WB2 in Pmmn by DFT-HSE06 → volume 9 Å³/atom; vs experimental value: WB2 (P6/mmm): volume 8.03 Å³/atom (diffraction)
GeSiO4 in Cmmm by DFT (LDA) → computed band gap 3.4 eV
Pd6ZrHf2Mg3 in Immm by HISS → volume 17 Å³/atom
ordered Mo0.5W0.5TiSiGe3 in C2 by DFT-r2SCAN → energy of formation -0.2 eV/atom
CMo2 in P-3m1, (10-10) plane strained biaxially by +1.5% by WC → computed band gap 0.0 eV; vs experimental value: unstrained CMo2 (hexagonal, L'3 type, P63/mmc): band gap 0 eV (a metal, no gap)
ordered Ta0.5Nb1.5Se in P4mm by r2SCAN+D3(BJ) → density of states within about 0.2 eV of the Fermi level 0.569 states/eV per atom
ZnFeRuTa in Imm2 by DFT-HSE06 (remark: doubtful: it relaxed to a cell whose proportions differ from the given one's by over 8%) → volume 14 Å³/atom
Sr3S2Te in P-3m1 by r2SCANh → computed band gap 2.3 eV
ordered InSn0.5Ge0.5Te2 in P2/m by DFT-HSE06 (remark: without LO-TO splitting) → top optical phonon 137 cm-1
Ti2ZrTa3N6 in P4/mmm by PET-OMat-S (machine-learned potential) → elastic constant C44 87.40 GPa, Poisson's ratio (Hill average) 0.311, longitudinal speed of sound in a polycrystal 6.514 km/s, transverse speed of sound in a polycrystal 3.409 km/s, elastic Debye temperature 515.7 K
Ti4C2SbP in P-6m2 by PET-OMAD-S (machine-learned potential) → bulk modulus 165 GPa
Cd3Zr2 in P4/nmm by MACE-MPA-0 (machine-learned potential) → elastic constant C44 43.56 GPa, Poisson's ratio (Hill average) 0.311, longitudinal speed of sound in a polycrystal 3.630 km/s, transverse speed of sound in a polycrystal 1.901 km/s, elastic Debye temperature 226.5 K
ordered Ga0.5Al0.5P0.5As0.5 in R3m, -2% strain applied along the [0001] axis by PET-MAD-S 1.6+D3(BJ) (machine-learned potential) → volume 21 Å³/atom
Te2Se in R3m, pressurized to 1.5 GPa by rev-vdW-DF2 (remark: without LO-TO splitting) → top optical phonon 198 cm-1
InHgBi2P2 in Pm by r2SCAN+SOC → density of states within about 0.2 eV of the Fermi level 0.418 states/eV per atom
tantalum disulfide in R-3m by r2SCAN+rVV10 → volume 20 Å³/atom; vs experimental value: TaS2 (Fmm2): volume 35.06 Å³/atom (diffraction)
ordered MgSe0.2Te0.8 in I-4m2, (001) plane strained biaxially by -1% by DFT-r2SCAN → computed smallest direct gap 2.830 eV
Au2IrCr in P4/mmm by PBEsol+DMFT → largest lasting moment of a d shell in the paramagnet 3.894 μB, largest instantaneous moment of a d shell 4.060 μB
molybdenum disilicide in Cmcm by DFT (LDA) → density of states within about 0.2 eV of the Fermi level 0.387 states/eV per atom
wurtzite CdTe in P63mc, -0.5% uniaxial strain along [0001] by DFT-r2SCAN → energy relative to the unstrained cell 0.148 meV/atom, uniaxial stress, positive in tension -0.270 GPa
SrCaCdAsSb in Cmc21, +1% uniaxial strain along [100] by DFT-HSE06 → longest distance from Sb to its first shell of neighbours 3.404 Å, mean transverse strain -0.328 %
Mg3CdO4 in P-6m2 by revTPSS → energy of formation -2.2 eV/atom
h-MgO in P63/mmc, -0.75% biaxial strain in the (11-20) plane by MACE-MPA-0 (machine-learned potential) → volume 11 Å³/atom; vs experimental value: unstrained MgO (Fm-3m): volume 9.35 Å³/atom (300 K, diffraction)
Zr3As4 in I-43d by DFT-PBEsol → energy of formation -1.0 eV/atom